First-principles data

HSE06 predicts that monoclinic sodium uranium oxide Na5UO6 [C2/m, monoclinic] has a max. abs. magnetic moment per O atom (within atomic spheres) of 0.18 μ_B.
HSE06 gives cubic Cr3B7O13Br a max. abs. magnetic moment per Cr atom (within atomic spheres) of 3.17 μ_B.
HSE06 gives trigonal cesium potassium manganese bromide Cs3KMn2Br8 [P-3m1, trigonal] a max. abs. magnetic moment per Mn atom (within atomic spheres) of 4.38 μ_B.
HSE06 gives monoclinic potassium manganese chloride K2Mn3Cl8 [C2/m, monoclinic] a max. abs. magnetic moment per Mn atom (within atomic spheres) of 4.49 μ_B.
HSE06 predicts that Cs2VO(P2O7) [Pnma] has a max. abs. magnetic moment per V atom (within atomic spheres) of 0.70 μ_B.
HSE06 gives Fe(SO4)F [C2/c] a max. abs. magnetic moment per Fe atom (within atomic spheres) of 4.09 μ_B. Measurements on it find an ordered moment of 4.32 μB (for Fe, 2 K, neutron powder diffraction).
HSE06 gives monoclinic thallium copper fluoride TlCu2F4 [C2/c, monoclinic] a max. abs. magnetic moment per Cu atom (within atomic spheres) of 0.62 μ_B.
HSE06 gives Rb2IrCl6 [Fm-3m] a max. abs. magnetic moment per Ir atom (within atomic spheres) of 0.62 μ_B.